Computed values

Compound  Symmetry  Case  Functional  Remark  Result  experiment
Ca2Pd2Sn  Immm  -  GGA-PBEsol  -  volume per atom 22.3 Å³/atom  -
Al2TaC3  P-3m1  -  GGA-PBEsol  -  theoretical density 7.372 g/cc; average nearest-neighbor distance 2.154 Å; length of lattice vector a 3.066 Å; c-axis lattice parameter 7.500 Å; mean Al-site bond distance (CN = 6) 2.164 Å  -
YCoGa5  P4/mmm  -  GGA-PBEsol  -  phonon contribution to the basal-plane electrical resistivity at room temperature 10.85 μΩ·cm; phonon-induced electrical resistivity in the c direction at room temperature 21.03 μΩ·cm; EPC constant λ 0.264; conduction-electron mean free path at room temperature 12.72 nm  -
Sn7Si9  R3m  -  HSE  -  theoretical energy band gap 0.00 eV  -
MgPd2In3  P6/mmm  -  HSE  -  ΔHf -0.35 eV per atom  -
La4Zn  I4/mmm  -  HSE  -  theoretical energy band gap 0.00 eV  -
GaAlO3  Cm  -  GGA-PBEsol  doubtful: it relaxed to a cell whose proportions differ from the given one's by over 8%  θD from the mean sound velocity 547.9 K  -
IrAlCu6  P4/mmm  -  MS-B86bl  -  theoretical energy band gap 0.00 eV  -
NbRh2Pt  P4/mmm  -  r²SCAN  -  density of states within about 0.2 eV of the Fermi energy 0.652 states/eV per atom; mean Fermi velocity ⟨vF⟩ 3.832 10⁵ m/s; intraband plasma frequency ωp (isotropic average) 4.854 eV; free-carrier plasma energy in the ab plane 4.937 eV; c-axis unscreened plasma energy 4.683 eV; product of resistivity and electron mean free path, averaged over directions 10.20 10⁻¹⁶ Ω m²  -
MgZn3O4  P-43m  -1.5% uniaxial strain along [001]  HSE  -  theoretical energy band gap 3.01 eV  MgZn3O4 (alloy, P63mc): band gap = 3.83 eV (film, optical absorption)
Pt7Ni2  P-31m  -  SevenNet-0 (machine-learned potential)  -  ΔHf -0.01 eV per atom  -
Li4NCl  R-3m  +1% biaxial strain in the (0001) plane, other dimensions held  GGA-PBEsol  doubtful  orientationally averaged effective hole mass (harmonic average) 0.960 mₑ  -
MgZn3F8  Immm  -  r²SCAN+D4  -  conduction-band effective mass 0.48 mₑ  -
AlB3N4  Cm  -0.8% uniaxial strain along [100]  GFN1-xTB (tight binding)  doubtful: it relaxed to a cell whose proportions differ from the given one's by over 8%  volume per atom 9.4 Å³/atom  -
TaFePtPd  I-4m2  -2% biaxial strain in the (001) plane  PET-OMat-S (machine-learned potential)  without LO-TO splitting  highest Γ-point phonon frequency 187 cm^-1  -
AgSn  I4_1/amd  -  HSE  -  theoretical energy band gap 0.00 eV  -